## Zn3YAs3 (P6_3/mmc)
r2SCAN meta-GGA results
hole effective mass (harmonic mean over directions): 0.208 m₀

## YAg2Zn2 (I4/mmm), -2.4% biaxial strain in the (110) plane
r2SCAN+D3(BJ)-ATM+SOC results
electronic DOS in a window of about ±0.2 eV centered on the Fermi energy: 0.499 states/eV per atom

## In4AlBi3Sb2 (C2)
DFT (PBEsol) results
ΔHf: 0.01 eV per atom

## Zn4SeTe3 (R-3m)
PBEsol+U results
electronic DOS in a window of about ±0.2 eV centered on the Fermi energy: 0.432 states/eV per atom

## In4PAsSb2 (Pmm2), -0.5% equibiaxial strain in (001)
optPBE-vdW results
remark: without LO-TO splitting
highest optical phonon frequency at Γ: 267 cm⁻¹

## ZrHf3N4Se2 (Cm)
DFT (PBEsol) results
volume per atom: 14.8 Å³ per atom

## CuNiTa (P-6m2)
r2SCAN+rVV10 results
volume per atom: 13.0 Å³ per atom

## PtSrTeO6 (P312), -4.5% biaxial strain in (0001), no Poisson relaxation
DFT-LDA results
calculated bandgap energy: 2.92 eV

## Sn2Pd (Pnnm)
DFT-LDA results
minimum optical phonon frequency ω_min at the Γ point (imaginary modes negative): 41.47 cm⁻¹

## PbCd2ZnSe4 (Pm)
DD-RSH-CAM results
calculated direct band gap: 2.240 eV

## AcMgSiBr (R-3m)
SevenNet-0+D3(BJ) (machine-learned potential) results
volume per atom: 28.0 Å³ per atom

## GaBiO3 (Cm)
r2SCAN+D3(BJ)-ATM results
ΔHf: -1.71 eV per atom

## Si4CGe3 (Amm2), under 9 GPa
v2-sregTM results
electronic DOS in a window of about ±0.2 eV centered on the Fermi energy: 0.069 states/eV per atom

## Ir3Ru (Fmmm)
AM05 results
electronic DOS in a window of about ±0.4 eV centered on the Fermi energy: 0.929 states/eV per atom

## InAuSb (P4/nmm)
DFT (PBEsol) results
minimum optical phonon frequency ω_min at the Γ point (imaginary modes negative): 49.91 cm⁻¹
phonon-limited basal-plane resistivity at 300 K: 13.61 μΩ-cm
phonon-limited electrical resistivity ρc at 300 K: 16.14 μΩ-cm
total EPC strength λ: 0.476
300 K electron mean free path: 9.918 nm

## powellite (MoCaO4), +3% biaxial strain in (110), no Poisson relaxation
DFT (PBEsol) results
static k value: 13.6
experimental value: unstrained MoCaO4 (I41/a): static permittivity = 9.5 (ceramic, microwave, sintered with Y2O3-Li2O aid at 775 C)

## VAl2 (Cmmm)
HSE06 hybrid DFT results
minimum optical phonon frequency ω_min at the Γ point (imaginary modes negative): 219.4 cm⁻¹

## B1 InAs, -1% equibiaxial strain in (001)
r2SCAN meta-GGA results
volumetric mass density: 6.980 g cm⁻³
average nearest-neighbour interatomic distance: 2.813 angstrom
minimum first-shell distance around As: 2.813 angstrom
longest As bond length in the first coordination shell: 2.852 angstrom
out-of-plane strain ε⊥ for the (001) orientation: 0.363 %
experimental value: unstrained InAs (sphalerite, F-43m): density = 5.668 g/cm³ (300 K, X-ray density)

## HgMgS2 (I-42d)
SCAN0 results
calculated bandgap energy: 3.08 eV

## ZnY2GeN4 (I-4)
r2SCAN meta-GGA results
remark: without LO-TO splitting
highest optical phonon frequency at Γ: 679 cm⁻¹

## Cs2LiAlCl6 (Fm-3m)
r2SCAN meta-GGA results
remark: doubtful
hole effective mass (harmonic mean over directions): 1.519 m₀

## Al2NbTi3C2 (P3m1)
DFT (PBEsol) results
electronic DOS in a window of about ±0.2 eV centered on the Fermi energy: 0.367 states/eV per atom

## Cd3HgO4 (Pm-3m)
rMS-RPBEl results
electronic DOS in a window of about ±0.4 eV centered on the Fermi energy: 0.111 states/eV per atom
formation energy referenced to the Fm-3m phases of CdO and HgO: 1.184 meV per atom

## Ca4SSe3 (Cmmm), -2.4% equibiaxial strain in (001)
HSE06 hybrid DFT results
calculated bandgap energy: 2.89 eV

## In2Ga2AsSb3 (Pmm2), -2% biaxial strain in the (100) plane
HSE06 hybrid DFT results
calculated direct band gap: 0.336 eV

## GaCoHfMg (F-43m)
DFT (PBEsol) results
volume per atom: 15.5 Å³ per atom

## BiAl2SbO8 (Cmmm)
r2SCAN meta-GGA results
conduction-band effective mass: 0.24 m₀

## NbTa3N4O4 (P1)
r2SCAN+D3(BJ)-ATM results
remark: doubtful: it includes the strain energy of another functional's geometry
formation energy referenced to the P21/c phases of TaNO and NbNO: 0.261 meV per atom

## ZnTe (P6_3/mmc)
r2SCAN meta-GGA results
volume per atom: 23.7 Å³ per atom
experimental value: ZnTe (F-43m): volume = 28.22 Å³/atom (diffraction)

## Sc4CSe3 (Cmmm)
DFT (PBEsol) results
ΘD (elastic): 464.7 K

## GaIn4N3As2 (R3m)
r2SCAN meta-GGA results
electronic DOS in a window of about ±0.2 eV centered on the Fermi energy: 0.148 states/eV per atom

## L10 PtCo (P4/mmm), uniaxial [001] strain of -1%
LDA+SOC results
total magnetic moment per atom: 1.04 Bohr magnetons per atom
experimental value: unstrained PtCo (P4/mmm): net moment = 1.2 μB/atom